First-principles data

Task: estimate the r2SCAN+rVV10 result for NaLaHf2O6 [Imm2].
Answer: atomic volume 13.2 Å³ per atom

Task: estimate the r2SCAN meta-GGA result for tetragonal K2CuCl4 [I4/mmm].
Answer: atomic volume 29.2 Å³ per atom

Q: What does r2SCAN+rVV10 give for tetragonal FeGa2S4 [I-42m]?
A: The atomic volume is 20.6 Å³ per atom.
When FeGa2S4 (P-3m1) is measured, the volume is 19.91 Å³/atom (diffraction).

Q: What does r2SCAN meta-GGA give for tetragonal Na2CdS2 [I4_1/acd]?
A: The atomic volume is 22.9 Å³ per atom.

Q: What does r2SCAN meta-GGA give for monoclinic Ba2Mn2GeAs3 [Pm]?
A: The atomic volume is 25.4 Å³ per atom.

Task: estimate the r2SCAN+U+rVV10 result for orthorhombic CrF2 [Pna2_1].
Answer: atomic volume 12.5 Å³ per atom
When CrF2 (P21/c) is measured, the volume is 12.96 Å³/atom (diffraction).

Q: What does r2SCAN meta-GGA give for tetragonal LiCaUF8 [I-4]?
A: The atomic volume is 13.6 Å³ per atom.

Task: estimate the r2SCAN+U result for orthorhombic LiV3O4 [Pmmm].
Answer: atomic volume 9.4 Å³ per atom

Q: What does r2SCAN+rVV10 give for rhombohedral Na4BaP2 [R-3m]?
A: The atomic volume is 25.0 Å³ per atom.

Task: estimate the r2SCAN meta-GGA result for hexagonal CsV3Sn4Sb [P6/mmm].
Answer: atomic volume 28.2 Å³ per atom

Task: estimate the r2SCAN meta-GGA result for LiNdPb6 [P4mm].
Answer: atomic volume 28.4 Å³ per atom

Q: What does r2SCAN meta-GGA give for triclinic CrWI2Cl4 [P-1]?
A: The atomic volume is 31.2 Å³ per atom.

Q: What does r2SCAN meta-GGA give for D023 MnPd3?
A: The atomic volume is 14.9 Å³ per atom.
In the lab, MnPd3 (I4/mmm) shows a volume of 14.83 Å³/atom (diffraction).

Task: estimate the r2SCAN+rVV10 result for monoclinic Ni5Zr3Te6 [Cm].
Answer: atomic volume 22.0 Å³ per atom

Q: What does r2SCAN+rVV10 give for tetragonal Cu2CrSe4 [P-42m]?
A: The atomic volume is 22.3 Å³ per atom.

Q: What does r2SCAN meta-GGA give for orthorhombic VNiOs2 [Cmcm]?
A: The atomic volume is 12.8 Å³ per atom.

Q: What does GGA-PBE give for tetragonal OsAl3 [P4_2/mnm]?
A: The atomic volume is 17.9 Å³ per atom.

Q: What does r2SCAN+rVV10 give for trigonal Gd2GeCl2 [P-3m1]?
A: The atomic volume is 26.8 Å³ per atom.

Q: What does r2SCAN meta-GGA give for cubic Na2S?
A: The atomic volume is 23.0 Å³ per atom.
In experiments on Na2S (Fm-3m), the volume is 23.39 Å³/atom (diffraction).

Task: estimate the r2SCAN meta-GGA result for orthorhombic PbFeO(BO3) [Pnma].
Answer: atomic volume 13.2 Å³ per atom
Measurements on it find a volume of 12.43 Å³/atom (diffraction).

Q: What does GGA-PBE give for H3BO3 [P6/m]?
A: The atomic volume is 13.2 Å³ per atom.
Experiment gives H3BO3 (P32) a volume of 9.79 Å³/atom (297 K, diffraction).

Task: estimate the r2SCAN meta-GGA result for ZrMnNi2Sb2 [I-42d].
Answer: atomic volume 18.4 Å³ per atom

Q: What does r2SCAN meta-GGA give for monoclinic Y2MnCo3 [C2/m]?
A: The atomic volume is 16.3 Å³ per atom.

Q: What does r2SCAN meta-GGA give for trigonal Ta3WC2As2 [P3m1]?
A: The atomic volume is 14.0 Å³ per atom.